Computed values

Compound & Space group & System & Functional & Remark & Result & observed \\
\hline
Pd4GeSi3 & R3 & - & PBEsol & doubtful: it includes the strain energy of another functional's geometry & energy of formation -0.42 eV per atom & - \\
rutile GeO2 & - & +1.6% strain along [100], no Poisson relaxation & PBE & without LO-TO splitting & top optical phonon 768 cm⁻¹ & unstrained GeO2 (rutile-type, P42/mnm): highest zone-centre phonon 873 cm⁻¹ (300 K, micro-Raman spectroscopy) \\
ordered Na0.5Li0.5IrO2 & P2/m, monoclinic & +1.2% (010) biaxial strain & SevenNet-0 (machine-learned potential) & - & energy relative to the unstrained cell 1.101 meV/atom; mean in-plane stress, positive in tension 1.254 GPa & - \\
LaRu6Si4Y & Pmmm, orthorhombic & - & PET-OMat-S (machine-learned potential) & - & bulk modulus 173 GPa & - \\
O6SnSr2Ti & P4/mmm, tetragonal & - & PBEsol & - & volume 12.6 Å³ per atom & - \\
zinc-blende HgSe & F-43m & - & PBE0 & - & computed band gap 0.68 eV & band gap 0.0 eV (zero-gap material) \\
CN2Nb2Ta & P-6m2, hexagonal & - & MACE-MPA-0 (machine-learned potential) & - & elastic constant C44 76.19 GPa; Poisson's ratio (Hill average) 0.342; longitudinal speed of sound in a polycrystal 6.883 km/s; transverse speed of sound in a polycrystal 3.375 km/s; elastic Debye temperature 506.1 K & - \\
ordered AlAs0.5Sb0.5 & R3m, rhombohedral & +2.4% (10-10) biaxial strain & SevenNet-0 (machine-learned potential) & - & lowest optical phonon at the zone centre (negative if imaginary) 65.75 cm⁻¹ & - \\